Computed values

Crystal  Symmetry  Case  lab value  Functional  Remark  Result
ZrSi3O8  P-4m2  biaxially strained by +3% in the (001) plane  -  PET-OMAD-S+D3(BJ) (machine-learned potential)  -  volume 20 Å³ per atom
B2 MgAu  -  -  -  SCAN  doubtful  mean Fermi velocity 14.16 10⁵ m/s
Sn2Mg2SiO8  C2/m  constrained to the Mg2Sn2GeO8 lattice  -  TPSS  -  calculated smallest direct gap 2.442 eV
CdSiAsBr  P3m1  -  -  MS2  doubtful: the average over energy may be far from the value at the Fermi level itself, and can even change the other way  density of states within about 0.2 eV of the Fermi level 0.121 states/eV per atom
CuPt-ordered GaAlAs2  R3m  -1.5% uniaxial strain along [0001]  -  GGA-PBE  without LO-TO splitting  highest zone-center phonon 359 cm⁻¹
wurtzite indium monoarsenide  P6_3mc  -  InAs (cubic, F-43m): bulk modulus 58 GPa  GGA-PBE  -  bulk modulus 49 GPa
LiAlO2  P41212  +1.6% biaxial strain in the (001) plane  unstrained LiAlO2 (P41212): volume 10.43 Å³/atom (345 K, diffraction)  GGA-PBEsol  -  volume 11 Å³ per atom
Al4PAs2Sb  R3m  -  -  HSEsol  -  calculated smallest direct gap 1.488 eV
Ti4C3N  Pm-3m  uniaxially strained by -1.5% along [001]  -  GFN1-xTB (tight binding)  -  energy relative to the unstrained cell 2.400 meV/atom; uniaxial stress, positive in tension -5.636 GPa
beta-NiZn  Pm-3m  -  a = 2.92 Å (β, cP2)  GGA-PBE  -  density 8.561 g/cm³; mean distance to the nearest neighbour 2.500 Å; lattice constant a 2.887 Å; mean distance from the Ni site to its 8 nearest neighbours 2.500 Å
Ge2InNbO6  Amm2  -  -  GGA-PBE  -  hole mass (harmonic mean over directions) 0.988 m_e
PtZrS4  C2/m  uniaxially strained by -1.6% along [001]  -  rVV10  -  volume 21 Å³ per atom